| crystal | space group | system | method | result | measured |
|---|---|---|---|---|---|
| In$_4$GaAlAs$_6$ | P3m1 | - | GGA-PBEsol | D$_{calc}$ 5.271 g/cm3; mean NN distance 2.546 angstrom; a 4.196 angstrom; lattice parameter c 20.78 angstrom; average distance from the As site to its first coordination shell 2.576 angstrom | - |
| Ir$_3$NiSi$_4$ | R3 | - | GGA-PBEsol | D$_{calc}$ 12.17 g/cm3; mean NN distance 2.418 angstrom; a 6.609 angstrom; lattice parameter c 8.089 angstrom; average nearest-neighbor distance at the 13-coordinate Ir site 2.691 angstrom | - |
| Hg$_6$Se$_5$Te | R3 | - | DFT-LDA | D$_{calc}$ 8.226 g/cm3; mean NN distance 2.645 angstrom; a 7.522 angstrom; lattice parameter c 21.34 angstrom; average nearest-neighbor distance at the 4-coordinate Hg site 2.664 angstrom | - |
| rock-salt PbSe | Fm-3m | - | GGA-PBEsol | D$_{calc}$ 8.402 g/cm3; mean NN distance 3.047 angstrom; a 6.093 angstrom; average nearest-neighbor distance at the 6-coordinate Pb site 3.047 angstrom | density 8.1 g/cm³ (clausthalite, 288 K), a = 6.125 Å (cubic) |
| BP | Fmm2 | - | PBE+D3(BJ) | D$_{calc}$ 2.181 g/cm3; mean NN distance 1.845 angstrom; a 3.203 angstrom; b-axis lattice constant 7.182 angstrom; lattice parameter c 5.531 angstrom; shortest interatomic distance involving B 1.845 angstrom | BP (F-43m): density 2.9 g/cm³ |
| Ag$_3$In$_3$N$_2$Bi$_2$ | P4mm | - | GGA-PBEsol | D$_{calc}$ 9.001 g/cm3; mean NN distance 2.406 angstrom; a 4.402 angstrom; lattice parameter c 10.61 angstrom; average nearest-neighbor distance at the 2-coordinate Ag site 2.240 angstrom | - |
| MnAuNiIn | P4/nmm | - | GGA-PBEsol | D$_{calc}$ 11.41 g/cm3; mean NN distance 2.667 angstrom | - |
| anatase TiO2 | I41/amd | - | DFT-LDA | D$_{calc}$ 3.991 g/cm3; mean NN distance 1.915 angstrom; a 3.747 angstrom; lattice parameter c 9.467 angstrom; average nearest-neighbor distance at the 6-coordinate Ti site 1.933 angstrom | density 3.9 g/cm³ (anatase, theoretical density), a = 3.785, c = 9.494 Å (powder XRD) |
| ZnTeCl | P2$_1$/m | - | r2SCAN+D3(BJ) | D$_{calc}$ 4.715 g/cm3; mean NN distance 2.365 angstrom; a 4.243 angstrom; b-axis lattice constant 5.686 angstrom; lattice parameter c 6.669 angstrom; angle between the a and c axes of the conventional cell 90.00 deg | - |
| InAl$_5$Sb$_2$As$_4$ | Pmm2 | - | GGA-PBEsol | D$_{calc}$ 4.263 g/cm3; mean NN distance 2.525 angstrom; a 4.170 angstrom; b-axis lattice constant 4.183 angstrom; lattice parameter c 17.70 angstrom; average nearest-neighbor distance at the 4-coordinate Sb site 2.660 angstrom | - |
| In4Sb3As | Amm2 | - | GGA-PBE | D$_{calc}$ 5.374 g/cm3; mean NN distance 2.781 angstrom; a 4.619 angstrom; b-axis lattice constant 9.234 angstrom; lattice parameter c 13.03 angstrom; average nearest-neighbor distance at the 4-coordinate Sb site 2.855 angstrom | - |
| Ru$_2$Ni$_2$SiGe$_3$ | Pm | - | GGA-PBEsol | D$_{calc}$ 8.700 g/cm3; mean NN distance 2.370 angstrom; a 5.682 angstrom; b-axis lattice constant 3.095 angstrom; lattice parameter c 6.138 angstrom; angle between the a and c axes of the conventional cell 90.35 deg | - |
| FeB-type HfSi | Pnma | - | GGA-PBE | D$_{calc}$ 9.990 g/cm3; mean NN distance 2.592 angstrom; a 6.902 angstrom; b-axis lattice constant 3.792 angstrom; lattice parameter c 5.248 angstrom; average nearest-neighbor distance at the 7-coordinate Hf site 2.759 angstrom | density 10.27 g/cm³ (FeB type), a = 6.889, b = 3.772, c = 5.223 Å (diffraction, on the paper's own axes) |
| NiAs-type IrSn | - | - | GGA-PBE | D$_{calc}$ 12.95 g/cm3; mean NN distance 2.725 angstrom; a 4.033 angstrom; lattice parameter c 5.660 angstrom; average nearest-neighbor distance at the 8-coordinate Ir site 2.751 angstrom | a = 3.988, c = 5.567 Å (NiAs type, 298 K) |
| HfVCSi | R3m | - | GGA-PBEsol | D$_{calc}$ 8.428 g/cm3; mean NN distance 2.230 angstrom; a 3.078 angstrom; lattice parameter c 19.41 angstrom; average nearest-neighbor distance at the 3-coordinate V site 2.051 angstrom | - |
| Ta$_3$SbO$_{10}$ | Pm | - | GGA-PBE | D$_{calc}$ 6.916 g/cm3; mean NN distance 1.944 angstrom; a 3.879 angstrom; b-axis lattice constant 3.881 angstrom; lattice parameter c 13.15 angstrom; angle between the a and c axes of the conventional cell 90.01 deg | - |
| Ag$_3$CuI$_4$ | R$\bar{3}$m | - | GGA-PBE | D$_{calc}$ 6.688 g/cm3; mean NN distance 3.006 angstrom; a 4.262 angstrom; lattice parameter c 42.37 angstrom; average nearest-neighbor distance at the 6-coordinate I site 3.030 angstrom | - |
| Nb$_4$AlN$_3$ | P6$_3$/mmc | - | GGA-PBEsol | D$_{calc}$ 7.478 g/cm3; mean NN distance 2.246 angstrom; a 3.058 angstrom; lattice parameter c 24.16 angstrom; average distance from the Nb site to its first coordination shell 2.176 angstrom | - |
| NbSi$_4$C$_4$Sn | Imm2 | - | GGA-PBE | D$_{calc}$ 4.613 g/cm3; mean NN distance 2.027 angstrom; a 3.093 angstrom; b-axis lattice constant 18.43 angstrom; lattice parameter c 4.699 angstrom; average nearest-neighbor distance at the 2-coordinate Nb site 2.706 angstrom | - |
| MgPb$_2$ZnTe$_4$ | Pm | under 3 GPa pressure | GGA-PBEsol | D$_{calc}$ 7.741 g/cm3; mean NN distance 2.926 angstrom; average nearest-neighbor distance at the 4-coordinate Pb site 3.152 angstrom | - |
| Ta$_2$NbC$_3$ | Amm2 | - | GGA-PBEsol | D$_{calc}$ 11.99 g/cm3; mean NN distance 2.251 angstrom; a 2.858 angstrom; b-axis lattice constant 3.026 angstrom; lattice parameter c 15.72 angstrom; average nearest-neighbor distance at the 6-coordinate C site 2.257 angstrom | - |
| InGa$_5$P$_6$ | Cm | - | GGA-PBEsol | D$_{calc}$ 4.295 g/cm3; mean NN distance 2.364 angstrom; a 14.48 angstrom; b-axis lattice constant 3.880 angstrom; lattice parameter c 9.288 angstrom; angle between the a and c axes of the conventional cell 105.8 deg | - |
| Ag$_3$Ga$_5$ | Amm2 | - | GGA-PBEsol | D$_{calc}$ 8.246 g/cm3; mean NN distance 2.689 angstrom; a 3.164 angstrom; b-axis lattice constant 7.920 angstrom; lattice parameter c 10.80 angstrom; average nearest-neighbor distance at the 12-coordinate Ga site 2.895 angstrom | - |
| KSbN$_2$O$_8$ | R$\bar{3}$ | - | GGA-PBE | D$_{calc}$ 3.546 g/cm3; mean NN distance 1.558 angstrom; a 4.618 angstrom; lattice parameter c 24.11 angstrom; average nearest-neighbor distance at the 4-coordinate N site 1.411 angstrom | - |
| LiNbO3-type ZnGeO$_3$ | - | - | r2SCAN meta-GGA | D$_{calc}$ 6.484 g/cm3; mean NN distance 1.897 angstrom; a 5.026 angstrom; lattice parameter c 13.06 angstrom; average nearest-neighbor distance at the 6-coordinate Ge site 1.913 angstrom | - |
| B$_2$NSb | Imm2 | - | rev-vdW-DF2 | D$_{calc}$ 4.405 g/cm3; mean NN distance 1.637 angstrom; a 2.923 angstrom; b-axis lattice constant 7.094 angstrom; lattice parameter c 5.723 angstrom; average nearest-neighbor distance at the 3-coordinate Sb site 2.129 angstrom | - |
| InAgO | Cmme | - | GGA-PBEsol | D$_{calc}$ 7.364 g/cm3; mean NN distance 2.151 angstrom; a 6.763 angstrom; b-axis lattice constant 8.676 angstrom; lattice parameter c 3.669 angstrom; average nearest-neighbor distance at the 2-coordinate Ag site 2.103 angstrom | - |
| VSnZrSe$_6$ | P3m1 | - | rev-vdW-DF2 | D$_{calc}$ 5.706 g/cm3; mean NN distance 2.650 angstrom; a 3.706 angstrom; lattice parameter c 17.97 angstrom; average nearest-neighbor distance at the 6-coordinate Zr site 2.686 angstrom | - |
| VMoS$_3$Se | P3m1 | - | PBE+D3(BJ) | D$_{calc}$ 5.075 g/cm3; mean NN distance 2.389 angstrom; a 3.176 angstrom; lattice parameter c 12.07 angstrom; average nearest-neighbor distance at the 6-coordinate V site 2.400 angstrom | - |
| Sr$_2$HfTiO$_6$ | P4/mmm | - | r2SCAN meta-GGA | D$_{calc}$ 6.376 g/cm3; mean NN distance 2.138 angstrom; a 4.027 angstrom; lattice parameter c 7.991 angstrom; average nearest-neighbor distance at the 6-coordinate Hf site 2.034 angstrom | - |
| Ga$_5$InN$_6$ | Cm | - | GGA-PBEsol | D$_{calc}$ 6.317 g/cm3; mean NN distance 1.955 angstrom; a 16.89 angstrom; b-axis lattice constant 3.232 angstrom; lattice parameter c 5.271 angstrom; angle between the a and c axes of the conventional cell 90.10 deg | - |
| InGaAlAs$_3$ | Cm | - | GGA-PBEsol | D$_{calc}$ 4.935 g/cm3; mean NN distance 2.480 angstrom; a 13.61 angstrom; b-axis lattice constant 4.105 angstrom; lattice parameter c 5.810 angstrom; angle between the a and c axes of the conventional cell 115.2 deg | - |